{"compound": "Ni3Cu7", "space_group": "C2/m", "system": "(100)-oriented surface, 12.4-Å-thick slab", "method": "GGA-PBEsol", "workfunction [eV]": 4.48}
{"compound": "Ti2SbTe2", "space_group": "R-3m", "system": "nanosheet, 1L", "method": "mBEEF", "workfunction [eV]": 4.97}
{"compound": "BaSrPdAl", "space_group": "R3m", "system": "(11-20)-oriented surface, 8.8-Å-thick slab", "method": "r2SCAN+D3(BJ)", "workfunction [eV]": 2.75}
{"compound": "SrAg2GaGe", "space_group": "I4mm", "system": "(100) surface, 6.7 Å film", "method": "GGA-PBEsol", "workfunction [eV]": 3.83}
{"compound": "Ti6SnSb2", "system": "(10-10) film, about 12 Å thick (on the ordered crystal's own axes)", "method": "SG4", "workfunction [eV]": 3.82}
{"compound": "MoRu2Si", "space_group": "P4/mmm", "system": "(110)-oriented surface, 6.0-Å-thick slab", "method": "HSE06 hybrid DFT", "workfunction [eV]": 4.73}
{"compound": "V2FeGa", "space_group": "Ama2", "system": "(110)-oriented surface, 7.5-Å-thick slab", "method": "r2SCAN meta-GGA", "workfunction [eV]": 4.38}
{"compound": "NbPt6Ni2", "system": "slab cut parallel to the (100) plane, thickness ≈ 11 Å, indices referred to the ordered cell, Pd substituted for the outermost Pt", "method": "r2SCAN meta-GGA", "workfunction [eV]": 4.86}
{"compound": "V", "space_group": "Pm-3n", "system": "(001) surface, 11.2 Å film", "lab value": "V (Im-3m): work function 4.44 eV (contact potential)", "method": "DFT-LDA", "workfunction [eV]": 4.49}
{"compound": "Mg6Y2Zr", "space_group": "P6/mmm", "system": "(10-10) surface, 7.7 Å film", "method": "GGA-PBEsol", "workfunction [eV]": 3.79}
{"compound": "CeCoSb2", "space_group": "P4/nmm", "system": "(100)-oriented surface, 4.3-Å-thick slab", "method": "r2SCAN meta-GGA", "remark": "doubtful", "workfunction [eV]": 4.13}
{"compound": "MgIn2As2", "system": "slab cut parallel to the (10-10) plane, ~10 Å thick, indexed on the ordered crystal's axes", "method": "HSE03", "workfunction [eV]": 5.02}
{"compound": "Hf2ZrCoCu2Al3", "space_group": "Amm2", "system": "(110)-oriented surface, 7.5-Å-thick slab", "method": "r2SCAN+rVV10", "workfunction [eV]": 4.01}
{"compound": "Ta2Ni3", "space_group": "P4/nmm", "system": "(100)-oriented surface, 7.8-Å-thick slab", "method": "GGA-PBEsol", "workfunction [eV]": 4.25}
{"compound": "CuAsSe", "space_group": "Pnma", "system": "(100)-oriented surface, 17.4-Å-thick slab", "method": "vdW-DF2", "workfunction [eV]": 4.70}
{"compound": "ordered ZrNi2In0.5Ga0.5", "space_group": "P-3m1", "system": "(10-10)-oriented surface, 10.8-Å-thick slab", "method": "GGA-PBEsol", "workfunction [eV]": 3.88}
{"compound": "Zr3Se2", "space_group": "I4/mmm", "system": "(100)-oriented surface, 7.3-Å-thick slab", "method": "HSE06 hybrid DFT", "workfunction [eV]": 3.46}
{"compound": "CuSnSb", "space_group": "P3m1", "system": "(11-20)-oriented surface, 10.1-Å-thick slab", "method": "DFT-LDA", "workfunction [eV]": 4.63}
{"compound": "Nb3Ir4Zn", "space_group": "P4/mmm", "system": "(110)-oriented surface, 10.1-Å-thick slab", "method": "r2SCAN+D3(BJ)-ATM", "workfunction [eV]": 4.58}
{"compound": "LaNiCuSi2", "system": "(100) film, about 8 Å thick (on the ordered crystal's own axes)", "method": "SOGGA", "workfunction [eV]": 3.86}
{"compound": "MgHf2Ni4Al", "space_group": "P-3m1", "system": "(10-10) surface, 10.7 Å film", "method": "N12", "workfunction [eV]": 3.57}
{"compound": "TaSe2", "space_group": "Cmce", "system": "nanosheet, 1L", "lab value": "TaSe2 (P63/mmc): work function 5.5 eV (film, 4 layers, in-situ ultraviolet photoemission)", "method": "HSE06+D3(BJ)", "workfunction [eV]": 5.56}
{"compound": "Pt2Pd7", "space_group": "P-62m", "system": "(10-10)-oriented surface, 13.1-Å-thick slab", "method": "GGA-PBEsol", "workfunction [eV]": 5.53}
{"compound": "MoRuNi", "space_group": "P2_1/m", "system": "(010)-oriented surface, 4.2-Å-thick slab", "method": "GGA-PBEsol", "workfunction [eV]": 4.84}